LiMgCoPb (F-43m) was studied in AM05 (remark: doubtful), where its largest spin moment on one atom equals 0.187 μB.
Within WC, AlCuF₆ (R3̄) is found to have a largest spin moment on one atom of 1.066 μB.
Within MS0, Sr₈RuIrO₁₂ (R3̄) is found to have a largest spin moment on one atom of 1.859 μB.
Within HSE06+D3(BJ), V₂Sn₃Se₁₀ (P3̄m1) is found to have a largest spin moment on one atom of 1.360 μB.
Ba₂LaRuO₆ (R3̄) (+0.8% uniaxial strain along [1-100]) was studied in r2SCAN, where its largest spin moment on one atom equals 2.099 μB, its energy relative to the unstrained cell equals 0.073 meV/atom and its uniaxial stress, positive in tension equals 0.648 GPa. In experiments on unstrained Ba2LaRuO6 (P-1), the ordered moment is 1.96 μB (powder, for Ru, neutron diffraction).
Dy₂O₃ (P3̄m1) was studied in r2SCAN, where its largest spin moment on one atom equals 4.833 μB.
K2MnSe2 (Ibam) was studied in r2SCAN+rVV10 (remark: not the ground state), where its largest spin moment on one atom equals 4.427 μB.
Ta₃NbCo₈Ga₄ (Pm3̄m) (spins alternating (110) planes) was studied in r2SCAN, where its largest spin moment on one atom equals 1.059 μB.
CuFeBr₂I₂ (P1) (+1% biaxial strain in the (001) plane) was studied in r2SCAN, where its largest spin moment on one atom equals 3.728 μB, its energy relative to the unstrained cell equals 0.171 meV/atom and its mean in-plane stress, positive in tension equals 0.077 GPa.
NiB₂SiO₆ (R3̄) was studied in r2SCAN, where its largest spin moment on one atom equals 1.713 μB.
Within PBEsol+SOC, EuHCl (P4/nmm) (+1% uniaxial strain along [110]) is found to have a largest spin moment on one atom of 6.601 μB and a largest orbital moment on one atom, in size of 0.126 μB.
Within HSE06, MnHg₃Se₄ (P4̄3m) (spins alternating (110) planes) is found to have a largest spin moment on one atom of 4.418 μB.